formula, space group, case, functional, remark, result, expt.
KCu4O3, P4/mmm, -, DFT (PBEsol), -, volume 13.3 Å³ per atom, -
ordered Ta0.5Nb0.5P, "Imm2, no. 44", Imm2 atomic arrangement with 50% mixed pairs, rev-vdW-DF2, doubtful: it includes the strain energy of another functional's geometry, energy relative to the Imm2 order with 17% unlike pairs -0.947 meV/atom, -
Ge2GaSbTe5, R3m, -, rev-vdW-DF2, -, volume 29.0 Å³ per atom, -
VTaN2, "P-6, no. 174", "[1-100], [11-20] shear strain component = +5.4%", optB88-vdW, -, density of states within about 0.4 eV of the Fermi level 0.234 states/eV per atom, -
Pt3SSe5, "R3, no. 146", -, DFT (PBE), doubtful, density of states within about 0.2 eV of the Fermi level 0.187 states/eV per atom, -
PdPtSi, "P63/mmc, no. 194", -, SevenNet-l3i5 (machine-learned potential), without LO-TO splitting, highest zone-center phonon 349 cm⁻¹, -
Pb3F5I, Cmc21, +2.4% shear strain between [010] and [100], SevenNet-l3i5 (machine-learned potential), doubtful: it relaxed to a cell whose proportions differ from the given one's by over 8%, energy relative to the unstrained cell 0.469 meV/atom; shear stress 0.270 GPa, -
PbSn2Si, "R3m, no. 160", uniaxial [0001] strain of +1%, DFT (PBEsol), -, computed band gap 0.00 eV, -
ordered Mg0.5Hg0.5Se, "R3m, no. 160", -, PET-OMat-S (machine-learned potential), -, volume 28.8 Å³ per atom, -
ordered Mo0.25W0.75S2, -, atomically thin sheet, DFT (PBEsol), -, computed band gap 1.84 eV, -
RhCu, P-6m2, -2% biaxial strain in the (0001) plane, DFT (PBEsol), -, "mean Fermi velocity 2.809 10⁵ m/s; largest spin moment on one atom 0.000 μB; energy relative to the unstrained cell 15.17 meV/atom; mean in-plane stress, positive in tension -10.24 GPa", -
GeSi2O6, "C2, no. 5", -, DFT (PBE), -, lowest optical phonon at the zone centre (negative if imaginary) 114.0 cm⁻¹; mean electronic relative permittivity 2.617, -
AlRe2, "I4/mmm, no. 139", -, DFT (PBEsol), -, volume 14.1 Å³ per atom, -
SnZrHfO6, "P3m1, no. 156", -, DFT (PBE), -, hole mass (harmonic mean over directions) 0.983 m_e, -
SiC2, P-3m1, -0.5% biaxial strain in the (0001) plane, non-SCC DFTB (tight binding), -, "energy relative to the unstrained cell 0.865 meV/atom; mean in-plane stress, positive in tension -3.003 GPa", -
Sn3S2Se4, "Cm, no. 8", -, PBE+D3(BJ), -, density 5.529 g/cm³; mean distance to the nearest neighbour 2.655 Å; lattice constant a 19.64 Å; lattice constant b 3.787 Å; lattice constant c 5.945 Å; β of the conventional cell 90.01 °, -
ReMo2WSe8, "P-6m2, no. 187", +2% equibiaxial strain in (0001), PBE+D3(BJ), -, strain normal to the (0001) plane -0.970 %, -
Ti2MgO4, "Fd-3m, no. 227", -2.4% equibiaxial strain in (001), DFT (r2SCAN), -, volume 10.6 Å³ per atom, -
VInSr2O6, "Fm-3m, no. 225", -, DFT-LDA, -, volume 12.3 Å³ per atom, -
Ga2ScYO6, "P21/c, no. 14", -3% equibiaxial strain in (001), DFT (PBEsol), -, lattice constant a 5.147 Å; lattice constant b 5.133 Å; lattice constant c 9.925 Å; density 5.379 g/cm³; mean distance to the nearest neighbour 1.889 Å; shortest distance from O to its first shell of neighbours 1.819 Å, -
ZnSe (zinc selenide), "P4/nmm, no. 129", -, PET-OMat-S (machine-learned potential), doubtful: it includes the strain energy of another functional's geometry, formation energy -0.53 eV per atom, "ZnSe (α, F-43m): formation enthalpy = -170.5 kJ/mol (298.15 K, third-law evaluation, transpiration vapour pressure)"
AlScYN3, "I4mm, no. 107", -, DFT (PBE), without LO-TO splitting, highest zone-center phonon 744 cm⁻¹, -
Li6S2HI, "C2, no. 5", -, DFT (PBEsol), -, lattice constant a 6.621 Å; lattice constant b 5.996 Å; lattice constant c 8.992 Å; density 2.187 g/cm³; mean distance to the nearest neighbour 2.191 Å; β of the conventional cell 96.31 °, -
Co5Ge2Si3, P4/mmm, -, DFT (r2SCAN), doubtful, formation energy -0.16 eV per atom, -
ZrWN2, P-3m1, -, SevenNet-l3i5 (machine-learned potential), -, formation energy -0.73 eV per atom, -
Co3Fe, "Pmm2, no. 25", -3% equibiaxial strain in (010), optB86b-vdW, -, density of states within about 0.2 eV of the Fermi level 1.212 states/eV per atom; mean Fermi velocity 2.202 10⁵ m/s; spin polarisation near the Fermi level -49.26 %; largest spin moment on one atom 2.305 μB, -
FeMg3B8, "Cmmm, no. 65", +0.5% equibiaxial strain in (001), DFT (PBE), -, longest distance from B to its first shell of neighbours 1.802 Å; strain normal to the (001) plane -0.110 %, -
Ag2Sc, "I4/mmm, no. 139", -, DFT (PBE), -, volume 19.0 Å³ per atom, -
In2O3 (indium oxide), "C2/m, no. 12", uniaxial [001] strain of +1%, HSE06@PBE, -, computed band gap 2.45 eV, "unstrained In2O3 (Ia-3): band gap = 2.95 eV (ceramic, diffuse reflectance)"
Pd3Cu3Sn2, R-3m, -, PW91, -, computed band gap 0.00 eV, -
HfMoN2, P-6m2, -, MACE-MPA-0 (machine-learned potential), doubtful: it relaxed to a cell whose proportions differ from the given one's by over 8%, bulk modulus 209 GPa, -
3C-silicon carbide, -, uniaxial [001] strain of -0.5%, PET-OMAD-S (machine-learned potential), without LO-TO splitting, highest zone-center phonon 785 cm⁻¹, "unstrained SiC (3C (zinc blende), F-43m): highest zone-centre phonon = 797.5 cm⁻¹ (292 K, FTIR reflectance)"